{"formula": "CuCo2AlO4", "sg": "C2/m", "case": "at 12 GPa", "xc": "GGA-PBE", "average DOS within approximately ±0.2 eV of the Fermi level [states/eV per atom]": 0.314}
{"formula": "LiPd2FeO4", "sg": "C2/m", "case": "+3% biaxial strain in the (010) plane", "xc": "GGA-PBEsol", "average DOS within approximately ±0.2 eV of the Fermi level [states/eV per atom]": 0.421, "electron spin polarization in an energy window around E_F [%]": -18.40, "highest spin magnetic moment among all atomic sites [Bohr magnetons]": 1.911, "elastic strain energy [meV per atom]": 20.83, "average in-plane normal stress (+ tensile, − compressive) [GPa]": 10.49}
{"formula": "CsCl-type MgPd", "sg": "Pm-3m, No. 221", "xc": "GGA-PBEsol", "average DOS within approximately ±0.2 eV of the Fermi level [states/eV per atom]": 0.428}
{"formula": "orthorhombic titanium tantalum germanide (TiTaGe2)", "sg": "Pmm2, No. 25", "xc": "MS2", "average DOS within approximately ±0.2 eV of the Fermi level [states/eV per atom]": 0.426, "avg. Fermi velocity v_F [10⁵ m/s]": 6.052}
{"formula": "NbNiAl2", "sg": "I-4m2", "case": "+3% shear strain between [110] and [001]", "xc": "r²SCAN", "average DOS within approximately ±0.2 eV of the Fermi level [states/eV per atom]": 0.816, "avg. Fermi velocity v_F [10⁵ m/s]": 3.078, "elastic strain energy [meV per atom]": 1.952, "τ_shear [GPa]": 1.479}
{"formula": "rhombohedral Ni4GeSi3", "sg": "R3, No. 146", "case": "(10-10) in-plane biaxial strain of -2.25%", "xc": "GGA-PBE", "average DOS within approximately ±0.2 eV of the Fermi level [states/eV per atom]": 0.360, "elastic strain energy [meV per atom]": 8.595, "average in-plane normal stress (+ tensile, − compressive) [GPa]": -4.924}
{"formula": "cubic CoTa2 intermetallic", "sg": "Fm-3m, No. 225", "xc": "SCAN", "average DOS within approximately ±0.2 eV of the Fermi level [states/eV per atom]": 0.777, "avg. Fermi velocity v_F [10⁵ m/s]": 3.888, "electron spin polarization in an energy window around E_F [%]": 41.76, "highest spin magnetic moment among all atomic sites [Bohr magnetons]": 0.982}
{"formula": "tetragonal RbSr3AsSe2", "sg": "P4/mmm, No. 123", "case": "(001) in-plane biaxial strain of -2%", "xc": "GGA-PBEsol", "average DOS within approximately ±0.2 eV of the Fermi level [states/eV per atom]": 0.241, "elastic strain energy [meV per atom]": 8.059, "average in-plane normal stress (+ tensile, − compressive) [GPa]": -1.703}
{"formula": "orthorhombic B4N3Sb", "sg": "Pmm2, No. 25", "xc": "PBE+D3(BJ)", "average DOS within approximately ±0.2 eV of the Fermi level [states/eV per atom]": 0.315}
{"formula": "cubic cadmium antimonide (CdSb)", "sg": "Fm-3m, No. 225", "xc": "GGA-PBEsol", "average DOS within approximately ±0.2 eV of the Fermi level [states/eV per atom]": 0.522, "avg. Fermi velocity v_F [10⁵ m/s]": 10.94}
{"formula": "trigonal FeNi intermetallic", "sg": "P3m1, No. 156", "xc": "GGA-PBEsol", "average DOS within approximately ±0.2 eV of the Fermi level [states/eV per atom]": 0.921, "electron spin polarization in an energy window around E_F [%]": -61.68, "highest spin magnetic moment among all atomic sites [Bohr magnetons]": 2.545, "experiment": "FeNi (alloy, Fm-3m): ordered moment 2.6 μB (for Fe, neutron diffuse scattering)"}
{"formula": "RuNi", "sg": "P4/mmm", "case": "on the lattice of RuIr", "xc": "WC", "average DOS within approximately ±0.2 eV of the Fermi level [states/eV per atom]": 1.741, "avg. Fermi velocity v_F [10⁵ m/s]": 3.001, "highest spin magnetic moment among all atomic sites [Bohr magnetons]": 0.000}
{"formula": "rhombohedral palladium tin antimonide (PdSnSb2)", "sg": "R3m, No. 160", "xc": "WC", "average DOS within approximately ±0.2 eV of the Fermi level [states/eV per atom]": 0.403, "avg. Fermi velocity v_F [10⁵ m/s]": 7.106}
{"formula": "hexagonal Cd2SeTe", "sg": "P-6m2, No. 187", "xc": "GGA-PBE", "average DOS within approximately ±0.2 eV of the Fermi level [states/eV per atom]": 0.158, "avg. Fermi velocity v_F [10⁵ m/s]": 3.659}
{"formula": "tetragonal RhPb2 intermetallic", "sg": "I4/mcm, No. 140", "xc": "GGA-PBE", "average DOS within approximately ±0.2 eV of the Fermi level [states/eV per atom]": 0.517}
{"formula": "cubic TiW intermetallic", "sg": "Pm-3m, No. 221", "case": "(001) in-plane biaxial strain of -1%", "xc": "GGA-PBE", "average DOS within approximately ±0.2 eV of the Fermi level [states/eV per atom]": 1.668, "avg. Fermi velocity v_F [10⁵ m/s]": 4.434, "elastic strain energy [meV per atom]": 1.872, "average in-plane normal stress (+ tensile, − compressive) [GPa]": -1.654}
{"formula": "Cu3GeO4", "sg": "Cm", "xc": "rev-vdW-DF2", "average DOS within approximately ±0.2 eV of the Fermi level [states/eV per atom]": 0.525}
{"formula": "CoNiTe2", "sg": "P-3m1", "case": "at 10 GPa", "xc": "DFT-LDA", "average DOS within approximately ±0.2 eV of the Fermi level [states/eV per atom]": 0.708, "avg. Fermi velocity v_F [10⁵ m/s]": 3.576}
{"formula": "rhombohedral titanium aluminum oxide (TiAlO3)", "sg": "R3c, No. 161", "case": "+3% strain applied along the [1-100] axis", "xc": "DFT-LDA", "average DOS within approximately ±0.2 eV of the Fermi level [states/eV per atom]": 0.516, "electron spin polarization in an energy window around E_F [%]": 97.28, "highest spin magnetic moment among all atomic sites [Bohr magnetons]": 0.863}
{"formula": "hexagonal titanium cobalt silicide (TiCoSi)", "sg": "P-62m, No. 189", "xc": "GGA-PBE", "average DOS within approximately ±0.2 eV of the Fermi level [states/eV per atom]": 0.757}
{"formula": "monoclinic hafnium tantalum selenide (HfTaSe4)", "sg": "P2/m, No. 10", "xc": "LAK", "average DOS within approximately ±0.2 eV of the Fermi level [states/eV per atom]": 0.317}
{"formula": "cubic vanadium titanium silicide (VTiSi)", "sg": "F-43m, No. 216", "xc": "r²SCAN", "average DOS within approximately ±0.2 eV of the Fermi level [states/eV per atom]": 0.854, "avg. Fermi velocity v_F [10⁵ m/s]": 3.165, "electron spin polarization in an energy window around E_F [%]": 5.29, "highest spin magnetic moment among all atomic sites [Bohr magnetons]": 2.534}
{"formula": "Co2PtCu", "sg": "Cm", "xc": "GGA-PBEsol", "average DOS within approximately ±0.2 eV of the Fermi level [states/eV per atom]": 1.115, "avg. Fermi velocity v_F [10⁵ m/s]": 2.593, "electron spin polarization in an energy window around E_F [%]": -66.97, "highest spin magnetic moment among all atomic sites [Bohr magnetons]": 1.766}
{"formula": "CuAl2-type In2Cu", "sg": "I4/mcm", "xc": "revPBE", "average DOS within approximately ±0.2 eV of the Fermi level [states/eV per atom]": 0.365}
{"formula": "rhombohedral magnesium platinum oxide (MgPtO2)", "sg": "R-3m, No. 166", "case": "+3% uniaxial deformation along [11-20], cell otherwise fixed", "xc": "GGA-PBE", "average DOS within approximately ±0.2 eV of the Fermi level [states/eV per atom]": 0.875, "avg. Fermi velocity v_F [10⁵ m/s]": 2.421, "elastic strain energy [meV per atom]": 5.022, "σ_uniaxial (tensile > 0) [GPa]": 4.542}
{"formula": "hexagonal lanthanum molybdenum germanide (LaMoGe3)", "sg": "P63/mmc, No. 194", "case": "lattice fixed to that of LaCrGe3", "xc": "GGA-PBE", "average DOS within approximately ±0.2 eV of the Fermi level [states/eV per atom]": 0.376}
{"formula": "tetragonal cadmium lead selenide (CdPbSe2)", "sg": "P4mm, No. 99", "case": "at p = 2 GPa", "xc": "rVV10", "average DOS within approximately ±0.2 eV of the Fermi level [states/eV per atom]": 0.201, "avg. Fermi velocity v_F [10⁵ m/s]": 4.779}
{"formula": "monoclinic Pt5IrGe2Si", "sg": "Pm, No. 6", "xc": "GGA-PBEsol", "average DOS within approximately ±0.2 eV of the Fermi level [states/eV per atom]": 0.434}
{"formula": "trigonal tin silicide (SnSi2)", "sg": "P-3m1, No. 164", "case": "lattice fixed to that of GeSi2", "xc": "DFT-LDA", "average DOS within approximately ±0.2 eV of the Fermi level [states/eV per atom]": 0.245}
{"formula": "L10 AuCu", "sg": "P4/mmm", "case": "+2% biaxial strain in the (001) plane", "xc": "revPBE+D3(BJ)", "average DOS within approximately ±0.2 eV of the Fermi level [states/eV per atom]": 0.312, "avg. Fermi velocity v_F [10⁵ m/s]": 11.52}
{"formula": "TiF", "sg": "P42/mmc", "case": "at 10 GPa", "xc": "SCAN", "average DOS within approximately ±0.2 eV of the Fermi level [states/eV per atom]": 0.914, "avg. Fermi velocity v_F [10⁵ m/s]": 2.799}
{"formula": "orthorhombic titanium vanadium silicide (Ti3VSi4)", "sg": "Pmmm, No. 47", "xc": "r²SCAN", "average DOS within approximately ±0.2 eV of the Fermi level [states/eV per atom]": 0.560}